Simulation summary

Li2ZrMoO6 in R3
functional: PET-OMAD-S (machine-learned potential)
VRH shear modulus G: 64.86 GPa
isotropic Young's modulus in the Voigt–Reuss–Hill (VRH) scheme: 160.1 GPa
elastic constant C11: 178.3 GPa
elastic constant C12: 46.34 GPa
elastic constant C13: 62.99 GPa
elastic constant C33: 209.8 GPa

GdCuInO4 in I4mm, P = 6 GPa
functional: MACE-MPA-0 (machine-learned potential)
V/N: 12.0 Å3/atom

TaGe in F-43m, P = 4 GPa
functional: DFT (PBEsol)
mean density of states in a window of roughly ±0.2 eV centred on E_F: 0.780 states/eV per atom
average band velocity magnitude at E_F: 4.003 10⁵ m/s

Ga7P4As2Sb in Cm
functional: r2SCAN meta-GGA
remark: doubtful: it includes the strain energy of another functional's geometry
ΔH_f: -0.43 eV per atom

Ni3S2 in R32, +3.6% biaxial strain parallel to (11-20), zero out-of-plane strain
functional: PET-MAD-S 1.6 (machine-learned potential)
E_strained − E_unstrained: 28.76 meV per atom
half-trace of the in-plane stress tensor (compression negative): 8.901 GPa

Ga3Al3NAs5 in Pm, -1.2% uniaxial strain along [001]
functional: GFN1-xTB (tight binding)
V/N: 20.5 Å3/atom

ZrTi3Si8 in Amm2, under uniaxial strain of +1.6% in the [010] direction, other dimensions fixed
functional: r2SCAN meta-GGA
average nearest-neighbour interatomic distance: 2.517 angstrom
shortest bond length from Ti to its first coordination sphere: 2.602 angstrom
maximum first-shell Ti–neighbour separation r_max: 2.981 angstrom

TiMnO4 in Cmmm
functional: DFT (PBE)
total magnetic moment per atom: 0.50 μB per atom

AgAuSe in Cmcm, in the AgAuS lattice
functional: r2SCAN0
remark: doubtful: the k-mesh, or the interpolation on it, may be too coarse
calculated band gap: 1.27 eV

MnCo3 in R-3m, -1.5% biaxial strain in the (0001) plane, other dimensions held
functional: DFT (PBE)
mean density of states in a window of roughly ±0.2 eV centred on E_F: 1.161 states/eV per atom
average band velocity magnitude at E_F: 2.831 10⁵ m/s
spin polarization ratio near the Fermi energy: -39.35 %
maximum spin magnetic moment on a single atom: 2.630 Bohr magnetons
experimental value: unstrained Co0.75Mn0.25 (alloy, Fm-3m): ordered moment = 0.6 μB (for Co, average moment)

MoWO6 in P4mm, +2.4% biaxial strain in the (110) plane
functional: GW (G₀W₀@PBEsol)
remark: doubtful: the cells may differ in a second way, such as a distortion that only some of them made, so their differences needn't come from the stated change
calculated band gap: 1.20 eV

TaNb2P3 in I4/mmm
functional: DFT (PBEsol)
ΔH_f: -0.62 eV per atom

W2Mo2SSe7 in P3m1, -2.4% biaxial strain parallel to (0001), zero out-of-plane strain
functional: PBE0@PBE
calculated minimum vertical band gap: 2.476 eV

wurtzite CdSe
functional: DFT (PBEsol)
lowest optical phonon frequency at Γ (imaginary shown as negative): 33.02 1/cm

LaMg2Ge2 in P-3m1
functional: PET-OMat-S (machine-learned potential)
V/N: 25.4 Å3/atom

BaSrTi2O6 in P4/mmm
functional: DFT (PBEsol)
remark: doubtful
hole effective mass (harmonic mean over directions): 1.126 m_0